Simulation summary

[PBE+D3(BJ)] ZnSe (zinc monoselenide) in No. 129, biaxially strained by +3% in the (001) plane, cell otherwise fixed (remark: doubtful): static dielectric constant ε0 = 13.9 [measured: unstrained ZnSe (zincblende, F-43m): static permittivity = 9.2]
[r²SCAN] LaKSiS4 in No. 11 (remark: doubtful): reciprocal of the direction-averaged inverse hole effective mass = 0.713 mₑ
[r²SCAN] Ga2FeTe4 in No. 111 (remark: not the ground state): near-Fermi-level density of states (DOS, window half-width ≈ 0.2 eV) = 0.035 states/eV per atom, spin polarisation near the Fermi level = -30.58 %, largest single-site spin moment (m_max) = 3.247 Bohr magnetons
[GGA-PBE] ZnIr2Si2 in No. 164, (0001)-plane biaxial strain: +1.5%: near-Fermi-level density of states (DOS, window half-width ≈ 0.2 eV) = 0.319 states/eV per atom, E(ε) − E(0) = 0.323 meV atom⁻¹, mean biaxial stress (tension positive) = 0.099 GPa
[GGA-PBEsol] Mg4SeTe3 in I-42m: mean atomic volume = 31.4 Å3/atom
[rigid-ion Morse (force field)] SrSnO3 (strontium tin oxide) in No. 127: mean atomic volume = 13.4 Å3/atom [measured: SrSnO3 (Pnma): volume = 13.13 Å³/atom (diffraction)]
[GGA-PBEsol] CuTlO in No. 63 (remark: doubtful: the gap is so narrow that the bands may be inverted): me* = 0.13 mₑ
[r2SCAN+D3(BJ)] ordered Hf0.5Zr0.5SeTe in No. 164: unit-cell parameter a = 3.862 Å, lattice parameter c = 12.96 Å, calculated density = 6.771 g/cc, ⟨dNN⟩ = 2.784 Å, smallest first-neighbour distance of tellurium = 2.859 Å, maximum distance from Te to its first-shell neighbors = 2.859 Å
[MACE-MPA-0 (machine-learned potential)] WMoO6 in P4mm, -0.8% uniaxial strain along [100] (remark: without LO-TO splitting): top zone-centre optical mode = 971 1/cm
[SevenNet-0 (machine-learned potential)] Ni5FeO6 in No. 12 (remark: not the ground state): Voigt–Reuss–Hill shear modulus = 71.93 GPa, Hill-averaged Young's modulus = 182.4 GPa
[GGA-PBEsol] zinc-blende mercury(II) selenide in No. 216, (111)-plane biaxial strain: +1.2%: mean atomic volume = 29.4 Å3/atom [measured: unstrained HgSe (F-43m): volume = 28.15 Å³/atom (diffraction)]
[GGA-PBEsol] ordered Ba0.5Sr0.5TiO3 in No. 123, (001)-plane biaxial strain: -1.5%: strain perpendicular to the (001) plane = 1.010 %